DFT results

Crystal & Space group & Case & Method & Remark & Ionisation energy [eV] & observed \\
\hline
BiSbSe3 & #160 & two-dimensional crystal, 3L & GGA-PBE & doubtful & 5.36 & - \\
W2MoS3Se3 & Cm & sheet, 2 layers & PBE+D3(BJ) & doubtful & 5.36 & - \\
rutile-type magnesium fluoride (001) & - & 6.2 Å thick layer & HSE06@PBE & - & 10.19 & - \\
In3PAsSb & Cm & (010) surface, 8.9 Å film & WC & - & 4.81 & - \\
α-germanium monoselenide & #62 & two-dimensional crystal, 2L & rev-vdW-DF2 & - & 4.73 & GeSe (orthorhombic layered, Pnma): ionisation energy = 5.48 eV (XPS) \\
ZrO2 & P42/nmc & (101) surface, 11.8 Å film & r²SCAN+D3(BJ) & - & 7.07 & - \\
chalcopyrite silver thiogallate (110) & - & 7.9 Å thick layer & DFT-LDA & - & 6.13 & - \\
HgP4 (010) & #14 & 7.8 Å thick layer & GGA-PBEsol & - & 4.85 & - \\